DFT results

compound & symmetry & system & theory & remark & result & observed \\
\hline
trigonal LaNiO$_{6}$Br & P312 & spin spiral, turn angle 120° & DFT-PBEsol & - & maximum local spin moment 1.552 μ_B; energy measured from the state obtained with initially parallel spins -29.45 meV per Ni atom & - \\
orthorhombic La-Co-Sn compound La$_{2}$CoSn & Pnma & - & HSE12s & - & magnetic moment per atom 0.23 μ_B/atom & - \\
monoclinic In$_{2}$Al$_{3}$AsSb$_{4}$ & Cm & - & PET-OMat-S+D3(BJ) (machine-learned potential) & - & enthalpy of formation -0.09 eV/atom & - \\
Ni5Ag4 & I4/m & - & SevenNet-l3i5 (machine-learned potential) & without LO-TO splitting & ω$_{max}$(Γ) 282 cm^-1 & - \\
hexagonal tantalum niobium chromium nitride (Ta$_{2}$Nb$_{2}$CrN$_{5}$) & P$\bar{6}$m2 & - & DFT-r2SCAN & - & enthalpy of formation -1.12 eV/atom & - \\
tetragonal Ta-Rh-Au-Zn compound TaRhAuZn & I$\bar{4}$m2 & - & DFT (LDA) & doubtful: it includes the strain energy of another functional's geometry & enthalpy of formation -0.24 eV/atom & - \\
NiAs-type chromium monotelluride & - & - & DFT-PBEsol & - & D$_{calc}$ 7.120 g/cc; average nearest-neighbor distance 2.763 Å; lattice parameter a 4.038 Å; c 5.932 Å; ⟨d⟩ from the Te site to its 6 NNs 2.763 Å & a = 3.981 Å \\
orthorhombic Co-Ru-Ag-Cu compound CoRuAgCu & Pmm2 & - & r2SCAN+rVV10 & - & DOS within ~0.2 eV of E$_{F}$ 0.659 states/eV per atom; ⟨v$_{F}$⟩ 4.250 10⁵ m/s; spin polarisation near the Fermi level -17.48 %; maximum local spin moment 2.006 μ_B & - \\
tetragonal Li-Y-Cu compound LiY$_{2}$Cu$_{2}$ & P4/mbm & - & r2SCAN-L & doubtful & DOS within ~0.2 eV of E$_{F}$ 0.880 states/eV per atom & - \\
hexagonal Y-Hf-Zr-Zn compound Y$_{2}$HfZrZn$_{12}$ & P$\bar{6}$m2 & - & DFT-PBEsol & - & DOS within ~0.4 eV of E$_{F}$ 0.428 states/eV per atom & - \\
tetragonal YC2 & I4/mmm & +2% uniaxial strain along [110] & DFT (LDA) & - & V/N 13.2 Å³/atom & unstrained YC2 (I4/mmm): volume = 13.95 Å³/atom (diffraction) \\
trigonal lithium chromium sulfide (LiCrS$_{2}$) & P$\bar{3}$m1 & lattice fixed to that of LiCrSe$_{2}$ & PBEsol+SOC & - & maximum local spin moment 2.944 μ_B; max. abs. orbital moment on a single atom 0.023 μ_B & unstrained LiCrS2 (P-3m1): ordered moment = 2.26 μB (for Cr, by neutron scattering) \\
α-silver gallium oxide & - & - & DFT (LDA) & - & bulk modulus B$_{0}$ 171 GPa & bulk modulus = 169 GPa (3-layer polytype, powder, synchrotron XRD to 9.7 GPa) \\
orthorhombic barium tin telluride (Ba$_{3}$SnTe$_{4}$) & Pmm2 & - & DFT-PBEsol & - & bulk modulus B$_{0}$ 31 GPa & - \\
monoclinic rubidium selenide (Rb$_{2}$Se$_{5}$) & C2/m & - & DFT-PBEsol & doubtful & low-frequency dielectric constant 21.3 & - \\
trigonal zinc iridium fluoride (ZnIrF$_{6}$) & P$\bar{3}$1c & - & SevenNet-0 (machine-learned potential) & without LO-TO splitting & ω$_{max}$(Γ) 590 cm^-1 & - \\
orthorhombic potassium aluminate & - & (001) in-plane biaxial strain of +1.6%, no out-of-plane cell relaxation & DFT-PBEsol & - & lowest q = 0 optical phonon frequency ν$_{opt}$ (minus sign if imaginary) -25.88 cm^-1; mean high-frequency relative permittivity 2.747; long-wavelength refractive index n$_{∞}$ averaged over polarisation directions 1.657 & unstrained KAlO2 (Pbca): refractive index = 1.603 (at 589 nm) \\
Ti$_{4}$GaC$_{3}$ MAX phase & - & - & PET-OMAD-S (machine-learned potential) & - & enthalpy of formation -0.90 eV/atom & - \\
tetragonal Rb$_{3}$SeO$_{4}$F & I4/mcm & - & DFT-PBEsol & doubtful & orientationally averaged effective hole mass (harmonic average) 3.536 m₀ & - \\
ZrPdCuIn & F-43m & - & PET-OMat-S (machine-learned potential) & - & lowest q = 0 optical phonon frequency ν$_{opt}$ (minus sign if imaginary) 102.6 cm^-1 & - \\
monoclinic C$_{6}$H$_{16}$I$_{2}$N$_{2}$Pd & C2/c & under 4 GPa pressure & r2SCAN+rVV10 & - & distance from Pd to its farthest first-shell neighbor 2.101 Å; volumetric strain -15.26 % & - \\
Ti2NiZn5 & I4/mmm & +0.5% biaxial strain in the (110) plane & DFT-PBEsol & - & DOS within ~0.2 eV of E$_{F}$ 0.672 states/eV per atom; strain energy per atom 0.219 meV per atom; mean biaxial stress (tension positive) 0.587 GPa & - \\
rhombohedral sodium iron bismuth oxide (NaFe$_{2}$BiO$_{6}$) & R3 & AFM, alternating (0001) planes & HLE17 & - & magnetic moment per atom 0.20 μ_B/atom & - \\
B2 CoGa & - & under 20 GPa pressure & r2SCAN+SOC & - & V/N 10.6 Å³/atom & CoGa (Pm-3m) at ambient pressure: volume = 11.92 Å³/atom (diffraction) \\